At the r²SCAN level, Sr2Ta2O7 [Cmcm] (at 20 GPa) shows a lowest optical phonon at the zone centre (negative if imaginary) of -121.8 cm⁻¹, a mean electronic relative permittivity of 4.318 and a long-wavelength refractive index (mean over directions) of 2.078.
At the AM05+SOC level, SnGe2C2 [No. 44] shows a density of states within about 0.2 eV of the Fermi level of 0.194 states/eV per atom.
At the GGA-PBEsol level, Mg2TiO4 [No. 164] (+4.5% shear strain between [1-100] and [0001]) shows an energy relative to the unstrained cell of 2.919 meV/atom and a shear stress of 1.877 GPa.
According to PET-OMAD-S (machine-learned potential), ordered Mg0.5Cd0.5Te [No. 123] has a lowest optical phonon at the zone centre (negative if imaginary) of 28.29 cm⁻¹.
At the GGA-PBEsol level, CoPt2Ni2 [I4mm] shows a formation energy of -0.05 eV/atom.
According to HSE, Rb2MnGeS4 [No. 121] has a magnetic moment of 0.00 μB/atom.
At the HSE level, Cd5Se3Te2 [R3m] (-0.75% uniaxial strain along [0001]) shows a calculated smallest direct gap of 1.016 eV, an energy relative to the unstrained cell of 0.315 meV/atom and a uniaxial stress, positive in tension of -0.431 GPa. Measurements on CdSe0.6Te0.4 (hexagonal, P63mc) find a band gap of 1.55 eV (film, optical absorption).
At the r²SCAN level, ScZrZn2 [No. 225] shows a density of 6.033 g/cm³, a mean distance to the nearest neighbour of 2.879 Å, a lattice constant a of 6.649 Å and a mean distance from the Sc site to its 8 nearest neighbours of 2.879 Å.